rammelsbergite (nickel diarsenide) in #58, uniaxially strained by +3.6% along [010], zero transverse strain by DFT-PBEsol (remark: without LO-TO splitting) → highest-frequency Γ mode without LO–TO splitting 264 cm⁻¹
delafossite CuInO2 in R-3m by DFT-PBE (remark: without LO-TO splitting) → highest-frequency Γ mode without LO–TO splitting 625 cm⁻¹ [expt.: highest zone-centre phonon 678 cm⁻¹ (3-layer polytype, powder, Raman)]
hexagonal zinc selenide by DFT-PBE (remark: without LO-TO splitting) → highest-frequency Γ mode without LO–TO splitting 203 cm⁻¹ [expt.: ZnSe (zinc blende, F-43m): highest zone-centre phonon 205 cm⁻¹ (powder, 300 K, Raman scattering)]
theta-aluminum oxide by DFT-PBEsol (remark: without LO-TO splitting) → highest-frequency Γ mode without LO–TO splitting 820 cm⁻¹ [expt.: Al2O3 (corundum, R-3c): highest zone-centre phonon 751 cm⁻¹ (ceramic, Raman backscattering)]
B2 ScAl in #221, -1.5% (001) biaxial strain by DFT (LDA) (remark: doubtful: differences from other cells or methods may come from unequal k-meshes, smearings or other settings; without LO-TO splitting) → highest-frequency Γ mode without LO–TO splitting 300 cm⁻¹
Ti2SeS in P-6m2 by DFT-PBE (remark: without LO-TO splitting) → highest-frequency Γ mode without LO–TO splitting 310 cm⁻¹
MgSnBi2 in #160 by PET-OMat-S (machine-learned potential) (remark: without LO-TO splitting) → highest-frequency Γ mode without LO–TO splitting 196 cm⁻¹
SbIn in #12 by DFT (r2SCAN) (remark: without LO-TO splitting) → highest-frequency Γ mode without LO–TO splitting 77 cm⁻¹ [expt.: SbIn (F-43m): highest zone-centre phonon 184.8 cm⁻¹]
TiAg in Pm-3m, on the lattice of LuAg by MACE-MPA-0 (machine-learned potential) (remark: without LO-TO splitting) → highest-frequency Γ mode without LO–TO splitting 95 cm⁻¹
zinc blende SiGe, (001) in-plane biaxial strain of +1.5%, no out-of-plane cell relaxation by DFT-PBEsol (remark: without LO-TO splitting) → highest-frequency Γ mode without LO–TO splitting 394 cm⁻¹ [expt.: Si0.5Ge0.5 (diamond-type random alloy, Fd-3m): highest zone-centre phonon 490 cm⁻¹ (film, 300 K, Raman scattering)]
TaW2MoC4 in #38 by PET-OMat-S (machine-learned potential) (remark: without LO-TO splitting) → highest-frequency Γ mode without LO–TO splitting 655 cm⁻¹
rock salt scandium nitride by DFT-PBE (remark: without LO-TO splitting) → highest-frequency Γ mode without LO–TO splitting 280 cm⁻¹ [expt.: ScN (Fm-3m): highest zone-centre phonon 340.7 cm⁻¹ (film, spectroscopic ellipsometry)]